Q: What does vdW-DF give for a nanosheet of orthorhombic WMoTe4 [No. 51] (1 layer)?
A: The electron affinity is 3.95 eV.

Q: What does PBEsol give for rock-salt titanium(III) nitride [No. 225]?
A: The lattice constant a is 4.204 Å, the density is 5.532 g/cm³, the mean distance to the nearest neighbour is 2.102 Å and the shortest distance between two atoms is 2.102 Å.
As measured, it has a = 4.24 Å and a density of 5.39 g/cm³ (cubic, 298 K, from lattice constants).

Task: estimate the PET-OMAD-S (machine-learned potential) result for orthorhombic NbMo [No. 65].
Answer: volume 16.3 Å³ per atom

Q: What does PBEsol give for a (001) film of HfGe2 (about 9 Å thick, with Lu for the outermost Hf)?
A: The work function is 3.88 eV.

Q: What does LDA give for a (11-20)-oriented surface of rhombohedral Hg4ZnSeTe4 [No. 160] (6.7 Å film) (remark: doubtful: it includes the strain energy of another functional's geometry)?
A: The surface energy is 0.28 J/m².

Q: What does r2SCAN give for a film, in (110) orientation, of scandium monosulphide (about 9 Å thick, with Pb for the outermost Sc)?
A: The density of states within about 0.2 eV of the Fermi level is 0.372 states/eV per atom.

Task: estimate the PBE result for tetragonal VWTa2Ge2Si6 [No. 107] (remark: doubtful: it includes the strain energy of another functional's geometry).
Answer: energy of mixing from WTaGeSi3 and VTaGeSi3 in the P4mm structure -7.617 meV/atom

Q: What does rev-vdW-DF2 give for the (110) surface of tetragonal GeS2 [I-42d] (5.9 Å film)?
A: The calculated band gap is 1.89 eV.
As measured, bulk GeS2 (amorphous) has an optical gap of 3.2 eV (298 K, approximate).

Task: estimate the PBEsol+D3 result for AlGaAs2 [Cm].
Answer: formation energy -0.38 eV per atom

Task: estimate the r2SCAN result for a (11-20)-oriented surface of rhombohedral Ga2CO [No. 160] (6.6 Å film).
Answer: ionization potential 5.29 eV

Task: estimate the r2SCAN result for W-site Mo in a sheet of tungsten(IV) sulfide (1 in 12).
Answer: electron affinity 4.08 eV

Q: What does Stillinger-Weber (force field) give for monoclinic Cd3ZnSe2Te2 [No. 8] (remark: without LO-TO splitting)?
A: The highest zone-center phonon frequency is 296 cm⁻¹.

Q: What does PET-OMAD-S+D3(BJ) (machine-learned potential) give for a nanosheet of rhombohedral gallium monosulfide [No. 166] (1 layer)?
A: The cleavage energy is 0.45 J/m².

Q: What does LDA give for Pb substituting for Al in Hf2CuAl3 [R-3m] (1 in 12) (remark: doubtful: it includes the strain energy of another functional's geometry)?
A: The substitution energy is 1.80 eV.

Q: What does HSE06@PBE give for 3R-MoSSe?
A: The calculated band gap is 1.10 eV.
In the lab, MoSSe (P3m1) shows a band gap of 1.96 eV (film, 1 layer, 13 K, scanning tunnelling spectroscopy).

Task: estimate the PBE result for a (10-10) film of Ta2C (about 8 Å thick, with Nb for the outermost Ta).
Answer: work function 3.27 eV